{"compound": "MgGeO3", "space_group": "R-3", "system": "R-3 order with 62% unlike pairs", "method": "HSE06 hybrid DFT", "atomic volume [Å3/atom]": 10, "expt.": "MgGeO3 (C2/c): volume = 10.88 Å³/atom (293 K, diffraction)"}